Computed values

α-SnSe (Pnma), +4.5% shear strain between [010] and [100] | r2SCAN+rVV10 (remark: without LO-TO splitting) | maximum zone-center phonon frequency (no LO-TO splitting): 194 cm^-1
tetragonal barium ruthenium rhodium germanide Ba$_2$RuRhGe$_2$ (P$\bar{4}$m2, tetragonal) | r2SCAN (remark: doubtful: it relaxed to a cell whose proportions differ from the given one's by over 8%; without LO-TO splitting) | maximum zone-center phonon frequency (no LO-TO splitting): 263 cm^-1
monoclinic GeBiTe$_2$Se (C2, monoclinic), (001)-plane biaxial strain: -0.5% | HSE06+D3(BJ) (remark: without LO-TO splitting) | maximum zone-center phonon frequency (no LO-TO splitting): 311 cm^-1
rhombohedral NaAgYInI$_6$ (R3, rhombohedral) | PET-MAD-S 1.6 (machine-learned potential) (remark: without LO-TO splitting) | maximum zone-center phonon frequency (no LO-TO splitting): 160 cm^-1
Cd3Hg2Zn3S8 (P3m1), -3% biaxial strain in the (0001) plane | r2SCAN (remark: without LO-TO splitting) | maximum zone-center phonon frequency (no LO-TO splitting): 351 cm^-1
rhombohedral ordered Ba$_{0.5}$Ca$_{0.5}$S (R$\bar{3}$m, rhombohedral), (0001)-plane biaxial strain: +0.8% | WC (remark: without LO-TO splitting) | maximum zone-center phonon frequency (no LO-TO splitting): 241 cm^-1
trigonal Nb-Ru compound Nb$_2$Ru (P$\bar{3}$m1, trigonal) | HSE06 (remark: without LO-TO splitting) | maximum zone-center phonon frequency (no LO-TO splitting): 256 cm^-1
α-PbO2-type germanium dioxide (Pbcn, orthorhombic) | r2SCAN (remark: without LO-TO splitting) | maximum zone-center phonon frequency (no LO-TO splitting): 821 cm^-1; vs measured: GeO2 (rutile, P42/mnm): highest zone-centre phonon = 870 cm⁻¹ (B2g Raman)
zinc-blende SiGe (F-43m), +2.4% uniaxial strain along [001] | Tersoff (force field) (remark: without LO-TO splitting) | maximum zone-center phonon frequency (no LO-TO splitting): 445 cm^-1; vs measured: Si0.5Ge0.5 (diamond-type random alloy, Fd-3m): highest zone-centre phonon = 490 cm⁻¹ (film, 300 K, Raman scattering)
CuO (P42/mmc) | PBEsol (remark: without LO-TO splitting) | maximum zone-center phonon frequency (no LO-TO splitting): 540 cm^-1; vs measured: CuO (monoclinic (tenorite), C2/c): highest zone-centre phonon = 625 cm⁻¹ (powder, 300 K, Raman spectroscopy)
Li2Mg (Cmcm) | PBEsol (remark: without LO-TO splitting) | maximum zone-center phonon frequency (no LO-TO splitting): 325 cm^-1
orthorhombic radium strontium oxide Ra$_3$SrO$_4$ (Cmmm, orthorhombic) | PET-MAD-S 1.6 (machine-learned potential) (remark: without LO-TO splitting) | maximum zone-center phonon frequency (no LO-TO splitting): 362 cm^-1
Rh2O3(II)-type gallium oxide, (010)-plane biaxial strain: -0.5% | MACE-MPA-0 (machine-learned potential) (remark: without LO-TO splitting) | maximum zone-center phonon frequency (no LO-TO splitting): 689 cm^-1; vs measured: unstrained Ga2O3 (β, C2/m): highest zone-centre phonon = 772 cm⁻¹ (298 K, Ag(10), highest Raman-active mode)
tetragonal La-Cu-Zn-Ga compound LaCuZnGa$_2$ (I$\bar{4}$m2, tetragonal) | r2SCAN (remark: without LO-TO splitting) | maximum zone-center phonon frequency (no LO-TO splitting): 207 cm^-1
monoclinic SbNS$_2$F$_6$ (C2/m, monoclinic), at a pressure of 3 GPa | r2SCAN+D3(BJ) (remark: without LO-TO splitting) | maximum zone-center phonon frequency (no LO-TO splitting): 1569 cm^-1
tetragonal Ag-Al compound Ag$_8$Al (I4/mmm, tetragonal), (110)-plane biaxial strain: -1.5% | r2SCAN (remark: without LO-TO splitting) | maximum zone-center phonon frequency (no LO-TO splitting): 202 cm^-1
SrLaPt2Zn2 (P-3m1) | BEEF-vdW (remark: without LO-TO splitting) | maximum zone-center phonon frequency (no LO-TO splitting): 167 cm^-1
trigonal ordered Rb$_{0.5}$K$_{2.5}$P (P3m1, trigonal), ε$_{biax}$ = +1.5% in the (0001) plane, all other strains zero | PBEsol (remark: without LO-TO splitting) | maximum zone-center phonon frequency (no LO-TO splitting): 169 cm^-1
tetragonal magnesium rhodium nickel carbide MgRh$_2$NiC (P4/mmm, tetragonal), (110)-plane biaxial strain: -2.4% | MACE-MPA-0 (machine-learned potential) (remark: without LO-TO splitting) | maximum zone-center phonon frequency (no LO-TO splitting): 508 cm^-1
tetragonal LaAs$_2$O$_4$Br (P4/mmm, tetragonal) | MACE-MPA-0 (machine-learned potential) (remark: without LO-TO splitting) | maximum zone-center phonon frequency (no LO-TO splitting): 475 cm^-1
rhombohedral strontium zinc oxide (R$\bar{3}$m, rhombohedral), at a pressure of 3 GPa | HSE06 (remark: without LO-TO splitting) | maximum zone-center phonon frequency (no LO-TO splitting): 787 cm^-1
rhombohedral In$_3$AlP$_3$Sb (R3m, rhombohedral) | GFN1-xTB (tight binding) (remark: without LO-TO splitting) | maximum zone-center phonon frequency (no LO-TO splitting): 363 cm^-1
ZnTiF6 (Fm-3m) | r2SCAN+D3(BJ) (remark: without LO-TO splitting) | maximum zone-center phonon frequency (no LO-TO splitting): 688 cm^-1
Ta2GeSi3 (P4mm) | PBEsol (remark: without LO-TO splitting) | maximum zone-center phonon frequency (no LO-TO splitting): 348 cm^-1